At the r2SCAN meta-GGA level, ZnSnO3 (R3c) shows a static dielectric constant of 15.8. According to PET-OMat-S (machine-learned potential), tetragonal Pb3S2Te (I4/mmm) (ε = -1.5% along [001], all other strain components zero) has an energy relative to the unstrained structure of 2.510 meV/atom and an axial stress under uniaxial loading (tensile positive) of -1.831 GPa. According to r2SCAN meta-GGA, orthorhombic AlSb (Pmmn) ((100) biaxial strain, ε = -1.6%) (remark: without LO-TO splitting) has a highest-frequency Γ mode without LO–TO splitting of 241 cm^-1. Experimentally, unstrained AlSb (F-43m) has a highest zone-centre phonon of 319 cm⁻¹ (infrared reststrahlen reflectivity). According to SevenNet-l3i5 (machine-learned potential), LaAlSc2O6 (P3m1) has a lowest zone-center optical phonon frequency (negative if imaginary) of -123.4 cm^-1. At the HSE06 hybrid DFT level, ZrSi3O8 (Immm) shows a calculated Eg^dir of 5.025 eV. According to GGA-PBE, monoclinic Hf2TiMoO8 (P2/m) has a V/N of 11.9 A^3/atom. According to PW91, a nanosheet of HfS3 has a CBM depth below vacuum of 4.86 eV. At the GGA-PBE level, tetragonal TiSiO4 (I-4) shows a C33 of 116.7 GPa, a C44 of 32.77 GPa, a VRH Poisson's ratio of 0.372, a polycrystalline longitudinal elastic wave velocity vl of 8.206 km/s, a shear sound speed (polycrystalline) of 3.704 km/s and a Debye temperature ΘD from the average sound velocity of 451.2 K. At the GGA-PBE level, cubic K2Se (Fm-3m) (cell parameters taken from K2Te) shows an electron effective mass of 0.33 m₀. According to SevenNet-l3i5+D3(BJ) (machine-learned potential), rhombohedral HfSiC2 (R3m) has a C44 of 20.24 GPa, a VRH Poisson's ratio of 0.361, a polycrystalline longitudinal elastic wave velocity vl of 5.593 km/s, a shear sound speed (polycrystalline) of 2.610 km/s and a Debye temperature ΘD from the average sound velocity of 371.6 K. At the GGA-PBEsol level, tetragonal Ba3ZrTi2O9 (P4mm) (external pressure of 10 GPa) shows a ΔV/V of -5.204 %. At the DFT-LDA level, tetragonal Pb2HfTiO6 (P4mm) (remark: doubtful) shows a formation energy per atom of -2.79 eV atom⁻¹.